| compound | space group | case | measured | functional | remark | result |
|---|---|---|---|---|---|---|
| In5GaP4Sb2 | Cm | - | - | PET-OMat-S (machine-learned potential) | - | ΔEf -0.16 eV per atom |
| Sc2Pd2Pb | P4/mbm | +3% biaxial strain parallel to (110) | - | HSE | doubtful | energy difference ΔE with respect to the unstrained lattice 14.95 meV per atom |
| Hf2Co6B | Fm-3m | - | - | MACE-MPA-0 (machine-learned potential) | - | ΔEf -0.42 eV per atom |
| Al5GaN5As | P1 | -1.2% biaxial strain parallel to (001) | - | HSE | - | calculated Eg^dir 2.092 eV; directional harmonic mean hole mass ⟨1/mh*⟩⁻¹ 0.738 m0; energy difference ΔE with respect to the unstrained lattice 3.344 meV per atom; average of the two in-plane principal stresses (tension taken as positive) -3.721 GPa |
| Ba6NiZn | P-31c | - | - | GGA-PBEsol | - | wavenumber of the lowest-lying optical phonon at the Brillouin zone centre (negative if imaginary) 24.24 1/cm |
| Ag2Rh5 | I4/mmm | - | - | PET-OMat-S (machine-learned potential) | - | Voigt–Reuss–Hill shear modulus 81.73 GPa; Young's modulus (Voigt–Reuss–Hill average) 211.6 GPa; elastic stiffness coefficient c11 336.3 GPa; elastic stiffness coefficient c12 81.82 GPa; elastic stiffness coefficient c13 121.6 GPa; elastic stiffness coefficient c33 230.3 GPa |
| Ca2Co3Ag | R-3m | - | - | HSE | - | magnetic moment per atom 0.76 μB per atom |
| K4TlInCl6 | C2/m | +1.5% biaxial strain parallel to (010), zero out-of-plane strain | - | PET-OMAD-S (machine-learned potential) | - | energy difference ΔE with respect to the unstrained lattice 1.882 meV per atom; average of the two in-plane principal stresses (tension taken as positive) 0.631 GPa |
| PtCo2 | Fd-3m | - | - | GGA-PBEsol | - | bulk modulus B0 247 GPa |
| MgGeO3 | P2_1/m | under an applied pressure of 2 GPa | MgGeO3 (C2/c) at ambient pressure: volume 10.88 Å³/atom (293 K, diffraction) | HSE06+D3 | - | mean atomic volume 11.6 Å^3/atom |
| double perovskite Sr2AlNbO6 | - | - | - | PET-OMat-S (machine-learned potential) | - | mean atomic volume 12.2 Å^3/atom |
| Nb2As2P | Cm | - | - | r²SCAN | - | mean density of states in a window of roughly ±0.2 eV centred on EF 0.629 states/eV per atom |
| EuCuBi | P6_3/mmc | - | band gap 0 eV (hexagonal ZrBeSi-type, metallic, no gap) | r²SCAN | - | calculated band-gap energy 0.00 eV |
| Sr2Ca2Sb2Se | I4/mmm | - | - | MACE-MPA-0 (machine-learned potential) | - | Voigt–Reuss–Hill shear modulus 17.03 GPa; Young's modulus (Voigt–Reuss–Hill average) 43.47 GPa; elastic stiffness coefficient c11 73.74 GPa; elastic stiffness coefficient c12 5.91 GPa; elastic stiffness coefficient c13 12.82 GPa; elastic stiffness coefficient c33 81.30 GPa |
| Sc4FeZn | P4/mmm | - | - | HSE | - | calculated band-gap energy 0.00 eV |
| SnF4 | C2/c | under an applied pressure of 2 GPa | - | HSE06+D3 | without LO-TO splitting | top zone-centre optical mode 562 1/cm |
| MgHfPtZn | P-42m | - | - | GGA-PBEsol | doubtful | total energy with respect to the F-43m-ordered phase 23.63 meV per atom |
| Nb3GaN | Cmcm | - | - | GGA-PBEsol | - | mean atomic volume 14.2 Å^3/atom |
| SrCaMgPAs | Cmc2_1 | +3.6% biaxial strain parallel to (100) | - | PBEsol+D3(BJ) | - | directional harmonic mean hole mass ⟨1/mh*⟩⁻¹ 0.357 m0 |
| Rb5CuO2Te | P4/mmm | - | - | SevenNet-0 (machine-learned potential) | - | wavenumber of the lowest-lying optical phonon at the Brillouin zone centre (negative if imaginary) 41.10 1/cm |
| HfV3Al2C2 | P3m1 | - | - | GAM | doubtful: it includes the strain energy of another functional's geometry | ΔEf -0.24 eV per atom |
| PtCo2PdNi4 | Pmmm | under uniaxial strain of +0.5% in the [100] direction | - | GGA-PBEsol | - | magnetic moment per atom 0.89 μB per atom |
| C14H4Te12 | P2_1 | - | - | DD-r²SCANH | - | calculated band-gap energy 1.54 eV |
| tetrataenite (NiFe) | - | - | NiFe (L1_0, P4/mmm): magnetic anisotropy constant 1.3 MJ/m³ (298 K); NiFe (alloy, Fm-3m): ordered moment 2.6 μB (for Fe, neutron diffuse scattering) | GGA-PBEsol | not the ground state | mean density of states in a window of roughly ±0.4 eV centred on EF 1.260 states/eV per atom; max. atomic spin moment ms 2.345 Bohr magnetons; magneto-crystalline anisotropy energy per atom (positive values indicate an easy axis) -0.013 meV per atom; MAE density (easy axis if positive) -0.194 MJ/m³; M_orb for the most magnetic atomic species 0.075 Bohr magnetons |
| Al2PAs | P-4m2 | - | - | HSE | - | total energy with respect to the I-42d-ordered phase 3.769 meV per atom |
| Mg3CdPbSeTe4 | Cm | - | - | GW (G0W0 from r²SCAN) | - | calculated Eg^dir 2.658 eV |
| Al2B6N5P3 | P3m1 | under uniaxial strain of +2% in the [1-100] direction | - | GFN1-xTB (tight binding) | - | energy difference ΔE with respect to the unstrained lattice 3.056 meV per atom; uniaxial stress (tension positive) 4.938 GPa |
| Li2TiF6 | P4_2/mnm | - | - | evGW@r²SCAN | - | calculated Eg^dir 11.33 eV |
| MnCo2B4 | Immm | ↑↑↓↓ spin order | - | DFT-LDA | - | max. atomic spin moment ms 1.250 Bohr magnetons; energy relative to the solution from a ferromagnetic initial guess 4.513 meV per Mn atom |
| KCuIn2Se4 | I-42m | - | - | MACE-MPA-0 (machine-learned potential) | - | mean atomic volume 30.6 Å^3/atom |
| C2H3AuClN | P2_1/m | under an applied pressure of 1.5 GPa | - | HSE06+D3(BJ) | without LO-TO splitting | top zone-centre optical mode 3158 1/cm |
| LiAlZr2O6 | Pmm2 | - | - | GGA-PBEsol | - | ΔEf -2.89 eV per atom |